First-principles data

[r²SCAN] NaTcO(PO4) (Pna21): maximum on-site magnetic moment = 1.60 μ_B, magnetization = 0.36 T
[r²SCAN] LiTi2Mn2Al (C2/m): maximum on-site magnetic moment = 3.40 μ_B, magnetization = 0.43 T, magnitude of the spin polarization at the Fermi level = 15 %
[r2SCAN+rVV10] KFeO(TeO3) (P3): maximum on-site magnetic moment = 3.67 μ_B, magnetization = 0.00 T, energy of the lowest non-ferromagnetic order relative to the ferromagnetic state = -166 meV per magnetic atom
[r2SCANh] K2MnCl5 (P4/mmm): maximum on-site magnetic moment = 3.68 μ_B, magnetization = 0.00 T, energy of the lowest non-ferromagnetic order relative to the ferromagnetic state = -69 meV per magnetic atom
[r2SCAN+U] NiMnO3 (Cmmm): maximum on-site magnetic moment = 2.70 μ_B, magnetization = 0.49 T, energy of the lowest non-ferromagnetic order relative to the ferromagnetic state = -17 meV per magnetic atom; vs measured: NiMnO3 (R-3): ordered moment = 2.2 μB (for Mn, neutron diffraction); NiMnO3 (ilmenite, R-3): saturation magnetisation = 0.126 T (298 K)
[r²SCAN] PbCuO3 (Cc): maximum on-site magnetic moment = 0.63 μ_B, magnetization = 0.00 T, magnitude of the spin polarization at the Fermi level = 0.0 %, energy of the lowest non-ferromagnetic order relative to the ferromagnetic state = -31 meV per magnetic atom
[r²SCAN] K3Cu4F13 (I4/mmm): maximum on-site magnetic moment = 1.01 μ_B, magnetization = 0.00 T, magnitude of the spin polarization at the Fermi level = 0.0 %, energy of the lowest non-ferromagnetic order relative to the ferromagnetic state = -31 meV per magnetic atom
[r2SCAN+U] CsNi2F8 (P2/m) (remark: the magnetic order is undecided): maximum on-site magnetic moment = 0.95 μ_B, magnetization = 0.07 T, energy of the lowest non-ferromagnetic order relative to the ferromagnetic state = 0.0 meV per magnetic atom
[r²SCAN] K2CuFeF6 (Fm-3m): maximum on-site magnetic moment = 3.87 μ_B
[r²SCAN] KCu4MgV3O13 (P21/m): maximum on-site magnetic moment = 0.66 μ_B, magnetization = 0.00 T, energy of the lowest non-ferromagnetic order relative to the ferromagnetic state = -17 meV per magnetic atom
[r²SCAN] RbMnIO6 (P312): maximum on-site magnetic moment = 2.49 μ_B, magnetization = 0.00 T, energy of the lowest non-ferromagnetic order relative to the ferromagnetic state = -3 meV per magnetic atom
[r2SCAN+U] Mn5O8 (C2/m): maximum on-site magnetic moment = 4.10 μ_B, magnetization = 0.00 T, energy of the lowest non-ferromagnetic order relative to the ferromagnetic state = -1 meV per magnetic atom; vs measured: ordered moment = 2.4 μB (for Mn, 9 K, neutron powder diffraction)
[r2SCAN+rVV10] In2CrAsTe3 (R3m) (remark: the magnetic order is undecided): maximum on-site magnetic moment = 3.30 μ_B, magnetization = 0.00 T, energy of the lowest non-ferromagnetic order relative to the ferromagnetic state = -1 meV per magnetic atom
[r²SCAN] Tl2OsBr6 (I4/m): maximum on-site magnetic moment = 1.23 μ_B, magnetization = 0.00 T, energy of the lowest non-ferromagnetic order relative to the ferromagnetic state = -54 meV per magnetic atom
[r²SCAN] VNi6Be (P4/mmm): maximum on-site magnetic moment = 0.35 μ_B, magnetization = 0.09 T, magnitude of the spin polarization at the Fermi level = 75 %
[r²SCAN] FrCuF3 (C2): maximum on-site magnetic moment = 0.75 μ_B, magnetization = 0.00 T, energy of the lowest non-ferromagnetic order relative to the ferromagnetic state = -14 meV per magnetic atom
[r²SCAN] Ni7O8 (Fm-3m): maximum on-site magnetic moment = 1.57 μ_B, magnetization = 0.00 T, energy of the lowest non-ferromagnetic order relative to the ferromagnetic state = -168 meV per magnetic atom
[r²SCAN] CoAl2 (I4/mmm): maximum on-site magnetic moment = 1.10 μ_B, magnetization = 0.30 T, magnitude of the spin polarization at the Fermi level = 1 %, energy of the lowest non-ferromagnetic order relative to the ferromagnetic state = 16.5 meV per magnetic atom
[r²SCAN] Na2Mn(SO4)F2 (P-1): maximum on-site magnetic moment = 4.17 μ_B, magnetization = 0.00 T, energy of the lowest non-ferromagnetic order relative to the ferromagnetic state = -10 meV per magnetic atom
[r2SCAN+U+rVV10] MnI2 (P42/nmc): maximum on-site magnetic moment = 4.50 μ_B, magnetization = 0.00 T, energy of the lowest non-ferromagnetic order relative to the ferromagnetic state = -33 meV per magnetic atom; vs measured: MnI2 (hexagonal, P-3m1): ordered moment = 4.6 μB (for Mn, neutron diffraction)
[r2SCAN+rVV10] alpha-MoCl3 (C2/m): maximum on-site magnetic moment = 1.63 μ_B, magnetization = 0.00 T
[r²SCAN] NiRhPtGe (Fmmm): maximum on-site magnetic moment = 0.58 μ_B, magnetization = 0.20 T, magnitude of the spin polarization at the Fermi level = 37 %, energy of the lowest non-ferromagnetic order relative to the ferromagnetic state = 8 meV per magnetic atom
[r2SCAN+U] Sc3V2F15 (Amm2): maximum on-site magnetic moment = 1.54 μ_B, magnetization = 0.00 T, energy of the lowest non-ferromagnetic order relative to the ferromagnetic state = -8 meV per magnetic atom
[r2SCAN+rVV10] Mn2TlAsTe (P4/nmm): maximum on-site magnetic moment = 4.09 μ_B, magnetization = 0.00 T, magnitude of the spin polarization at the Fermi level = 0.0 %, energy of the lowest non-ferromagnetic order relative to the ferromagnetic state = -329.5 meV per magnetic atom
[r²SCAN] Rb3V3O8 (P-3m1): maximum on-site magnetic moment = 1.42 μ_B, magnetization = 0.00 T
[r2SCAN+rVV10] K2CrSe2 (Ibam): maximum on-site magnetic moment = 3.30 μ_B, magnetization = 0.00 T, energy of the lowest non-ferromagnetic order relative to the ferromagnetic state = -53 meV per magnetic atom
[r2SCAN+U] Dy2NiO4 (Pbam) (remark: 4f moments left out): maximum on-site magnetic moment = 1.67 μ_B, magnetization = 0.00 T, energy of the lowest non-ferromagnetic order relative to the ferromagnetic state = -1.4 meV per magnetic atom
[r2SCAN+U] La2CoTiO6 (P21/c): maximum on-site magnetic moment = 2.61 μ_B, magnetization = 0.00 T, energy of the lowest non-ferromagnetic order relative to the ferromagnetic state = -4 meV per magnetic atom; vs measured: ordered moment = 2.88 μB (for Co, 1.5 K, neutron powder diffraction)
[r2SCAN+U] Li2Co3F12 (P1) (remark: the magnetic order is undecided): maximum on-site magnetic moment = 3.35 μ_B, magnetization = 0.00 T, energy of the lowest non-ferromagnetic order relative to the ferromagnetic state = -86 meV per magnetic atom
[r2SCAN+U] HeCoF3 (P4/mbm): maximum on-site magnetic moment = 3.09 μ_B, magnetization = 0.00 T, energy of the lowest non-ferromagnetic order relative to the ferromagnetic state = -215 meV per magnetic atom
[r²SCAN] MnInO3 (Cc): maximum on-site magnetic moment = 3.35 μ_B, magnetization = 0.83 T, magnitude of the spin polarization at the Fermi level = 100 %, energy of the lowest non-ferromagnetic order relative to the ferromagnetic state = 14.2 meV per magnetic atom; vs measured: MnInO3 (P63cm): ordered moment = 3.25 μB (for Mn, at 1.5 K, by neutron diffraction, on a powder)
[r²SCAN] Mn2P (Pnma) (remark: the magnetic order is undecided): maximum on-site magnetic moment = 3.14 μ_B, magnetization = 1.65 T, magnitude of the spin polarization at the Fermi level = 45 %, energy of the lowest non-ferromagnetic order relative to the ferromagnetic state = 4 meV per magnetic atom; vs measured: Mn2P (hexagonal, P-62m): ordered moment = 0.02 μB (for Mn, 4.2 K, Mn I site)